| Formula | Space group | System | experiment | Functional | V/N [Å^3/atom] |
|---|---|---|---|---|---|
| MgCdHg2Se4 | P3m1 | - | - | r2SCAN-L | 29.0 |
| tetragonal niobium arsenide (NbAs) | P4/nmm | - | NbAs (I41md): volume 17.39 Å³/atom (diffraction) | HSE06 | 17.0 |
| cubic Sr6SnPbNF | F-43m | - | - | PBEsol | 27.7 |
| tetragonal chromium sulfide Cr3S2 | I4/mmm | - | - | rVV10 | 14.2 |
| KTlGe2Br6 | R3 | - | - | r2SCAN | 36.2 |
| rhombohedral Ca2AsPS6 | R3 | - | - | r2SCAN+D3(BJ) | 24.1 |
| KLiTe | P4/nmm | - | volume 30.12 Å³/atom (diffraction) | PBEsol+D3(BJ) | 27.1 |
| orthorhombic AlB3P2Sb2 | Cmm2 | at 6 GPa | - | LDA | 15.6 |
| Ti3In | I4/mmm | -1% uniaxial strain along [001] | - | PBEsol | 17.4 |
| cubic zirconium trialuminide (ZrAl3) | Pm-3m | at 12 GPa | ZrAl3 (I4/mmm) at ambient pressure: volume 17.28 Å³/atom (diffraction) | HSE06 | 15.6 |
| D022 NbAl3 | I4/mmm | -1.5% uniaxial strain along [100] | - | revTPSS | 15.6 |
| hexagonal calcium gold phosphide CaAuP | P63/mmc | - | volume 20.47 Å³/atom (diffraction) | PBEsol | 20.3 |
| tetragonal intermetallic Ni2Cu2InSn | I4mm | - | - | PBEsol | 14.4 |
| Lu4Au3Li | P4/mmm | - | - | PET-OMat-S (machine-learned potential) | 22.3 |
| cubic intermetallic AlPd3 | Pm-3m | - | - | PET-OMat-S (machine-learned potential) | 14.9 |
| hexagonal intermetallic Ti4GaIn | P-6m2 | - | - | PBEsol | 16.8 |
| tetragonal silicon diselenide (SiSe2) | P41212 | - | SiSe2 (Ibam): volume 28.28 Å³/atom (diffraction) | PET-OMat-S (machine-learned potential) | 22.0 |
| rhombohedral tin zinc selenide SnZnSe2 | R3m | at 1 GPa | - | rVV10 | 27.5 |
| monoclinic lanthanum aluminum telluride LaAlTe2 | Pm | - | - | PET-OMat-S (machine-learned potential) | 29.5 |
| Pb4SSe2Te | R3m | at 3 GPa | - | r2SCAN | 28.4 |
| hexagonal vanadium ruthenium silicide VRuSi | P63/mmc | - | - | r2SCAN | 12.9 |
| tetragonal intermetallic NiRu | P4/mmm | - | - | HSE06 | 11.9 |
| monoclinic BaSrCaB2O6 | Cm | - | - | r2SCAN | 13.2 |
| monoclinic MoSeTe | Pm | - | - | rVV10 | 24.3 |
| orthorhombic magnesium cadmium zinc telluride Mg2CdZnTe4 | Amm2 | - | - | r2SCAN-L | 32.6 |
| rhombohedral sodium platinum iodide Na2PtI6 | R-3 | - | - | HSE06+D3(BJ) | 32.6 |
| orthorhombic silica (SiO2) | C2221 | - | volume 15.08 Å³/atom (diffraction) | optB88-vdW | 14.3 |
| BaAl2GaSi | I4mm | - | - | PBEsol | 21.3 |
| trigonal calcium magnesium oxide Ca2MgO3 | P-3m1 | - | - | MACE-MPA-0 (machine-learned potential) | 12.6 |
| Y6InAgZn4 | I4/mmm | - | - | LDA | 21.8 |
| trigonal Rb2La2SSe3 | P3m1 | - | - | PBEsol | 32.1 |
| trigonal silver aluminum sulfide (AgAlS2) | P3m1 | - | volume 18.14 Å³/atom (diffraction) | PBEsol | 17.9 |